Calculated properties

compound, symmetry, case, theory, remark, result, expt.
Al1 Hf4 N3, P63/mmc, +1.5% biaxial strain in the (0001) plane, DFT (PBEsol), -, density of states within about 0.4 eV of the Fermi level 0.241 states/eV per atom, -
SnGeSi, Pmm2, "+1.5% uniaxial strain along [001], other dimensions held", SCAN, -, "density of states within about 0.4 eV of the Fermi level 0.087 states/eV per atom; energy relative to the unstrained cell 1.854 meV/atom; uniaxial stress, positive in tension 1.487 GPa", -
Mn2CoNi, Pmmm, -2% biaxial strain in the (001) plane, DFT-LDA, -, density of states within about 0.4 eV of the Fermi level 1.319 states/eV per atom; largest spin moment on one atom 1.796 μB, -
Co4 Ni1 Si10, R-3m, -, DFT (PBEsol), -, density of states within about 0.4 eV of the Fermi level 0.296 states/eV per atom, -
C1 Cr4 N7 Ti4, Amm2, -, DFT (PBE), -, density of states within about 0.4 eV of the Fermi level 0.382 states/eV per atom; spin polarisation near the Fermi level 6.46 %, -
Co2OS, R-3m, no spin, DFT (PBEsol), doubtful, density of states within about 0.4 eV of the Fermi level 1.310 states/eV per atom, -
Sn, Pm-3m, -, DFT (PBEsol), doubtful, density of states within about 0.4 eV of the Fermi level 0.577 states/eV per atom, -
Al2 Ge2 Ni7, P-6m2, -2.25% biaxial strain in the (0001) plane, DFT (r2SCAN), -, density of states within about 0.4 eV of the Fermi level 0.458 states/eV per atom, -
Al3 N8 V3, P-6, -0.8% uniaxial strain along [1-100], DFT (PBE), doubtful, density of states within about 0.4 eV of the Fermi level 0.162 states/eV per atom, -
C1 Hf2 N1, P4/mmm, -, r2SCAN+rVV10, -, density of states within about 0.4 eV of the Fermi level 0.208 states/eV per atom, -
Ag1 Pt1 Ru2, P3m1, at 4 GPa, DFT (r2SCAN), -, density of states within about 0.4 eV of the Fermi level 0.652 states/eV per atom, -
TaMo2Cu2Al6, Cm, -0.8% biaxial strain in the (001) plane, DFT (PBE), -, "density of states within about 0.4 eV of the Fermi level 0.480 states/eV per atom; energy relative to the unstrained cell 1.327 meV/atom; mean in-plane stress, positive in tension -1.647 GPa", -
L12 Fe3Al, Pm-3m, no spin, DFT-LDA, -, density of states within about 0.4 eV of the Fermi level 2.214 states/eV per atom, -
Se2 W1, Pa-3, -, DFT-LDA, -, density of states within about 0.4 eV of the Fermi level 1.087 states/eV per atom; energy relative to the trigonal prismatic (2H) structure 646.6 meV/atom, -
Nb2 S3 Se1, P3m1, P3m1 order with 20% unlike pairs, GFN1-xTB (tight binding), -, density of states within about 0.4 eV of the Fermi level 1.020 states/eV per atom, -
Pd4 Y3, R-3, +4.5% uniaxial strain along [0001], AM05, -, density of states within about 0.4 eV of the Fermi level 0.536 states/eV per atom, -
Ti2O3, P-31c, -, DFT (PBEsol), -, density of states within about 0.4 eV of the Fermi level 0.660 states/eV per atom; spin polarisation near the Fermi level 1.47 %; largest spin moment on one atom 0.046 μB, -
Ba3 Si8 Sr1, Cmmm, +1.6% biaxial strain in the (001) plane, rSCAN, -, density of states within about 0.4 eV of the Fermi level 0.486 states/eV per atom, -
Ir2 Mo1 Si2 Zr1, Pmc21, at 8 GPa, DFT (PBE), -, density of states within about 0.4 eV of the Fermi level 0.487 states/eV per atom, -
Au4Ag5Sn3, P3m1, -1.2% biaxial strain in the (0001) plane, DFT (PBEsol), -, "density of states within about 0.4 eV of the Fermi level 0.239 states/eV per atom; mean in-plane stress, positive in tension -2.079 GPa", -
Ge1 Si9 Ta1 W4, I4mm, -1% biaxial strain in the (001) plane, DFT (PBE), -, "density of states within about 0.4 eV of the Fermi level 0.198 states/eV per atom; energy relative to the unstrained cell 4.183 meV/atom; mean in-plane stress, positive in tension -4.815 GPa", -
C14 Laves phase TiFe2, -, -, DFT (PBEsol), -, density of states within about 0.4 eV of the Fermi level 1.302 states/eV per atom; spin polarisation near the Fermi level -10.01 %; largest spin moment on one atom 0.869 μB, "ordered moment 1.4 μB (for Fe, the largest, on the 6h site, at 4 K)"
Pd1 Pt3 Si2, Amm2, -, DFT (PBEsol), -, density of states within about 0.4 eV of the Fermi level 0.185 states/eV per atom, -
Hf4Zr2CS5, Cm, -, DFT (PBEsol), -, density of states within about 0.4 eV of the Fermi level 0.409 states/eV per atom, -
Co6 Ge6 Lu1, P6/mmm, -, DFT (r2SCAN), -, density of states within about 0.4 eV of the Fermi level 0.532 states/eV per atom, -
B2 PdMn, Pm-3m, -1.5% biaxial strain in the (110) plane, DFT-LDA, -, "density of states within about 0.4 eV of the Fermi level 0.621 states/eV per atom; largest spin moment on one atom 3.710 μB; energy relative to the unstrained cell 5.478 meV/atom; mean in-plane stress, positive in tension -4.614 GPa", "unstrained PdMn (P4/mmm): ordered moment 4.4 μB (for Mn, neutron diffraction)"
W5Si3, I4/mcm, "+2% uniaxial strain along [001], other dimensions held", DFT-LDA, -, "density of states within about 0.4 eV of the Fermi level 0.570 states/eV per atom; energy relative to the unstrained cell 7.790 meV/atom; uniaxial stress, positive in tension 8.067 GPa", -
Ba3TaTi2O9, P4/mmm, -1.5% uniaxial strain along [100], revPBE, -, density of states within about 0.4 eV of the Fermi level 0.190 states/eV per atom; largest spin moment on one atom 0.171 μB, -
PdNiSi2, Pmm2, -, DFT (r2SCAN), -, density of states within about 0.4 eV of the Fermi level 0.262 states/eV per atom, -
orthorhombic TiNiSi, Pnma, -1.5% uniaxial strain along [010], DFT (PBE), -, "density of states within about 0.4 eV of the Fermi level 0.548 states/eV per atom; energy relative to the unstrained cell 1.830 meV/atom; uniaxial stress, positive in tension -2.807 GPa", -
pyrite IrO2, -, -, rVV10, -, density of states within about 0.4 eV of the Fermi level 0.657 states/eV per atom, -
Fe6 Ge6 Hf1, P6/mmm, -, optB88-vdW, -, density of states within about 0.4 eV of the Fermi level 0.922 states/eV per atom; spin polarisation near the Fermi level -25.24 %; largest spin moment on one atom 1.796 μB, "ordered moment 1.9 μB (for Fe, powder neutron diffraction at low temperature)"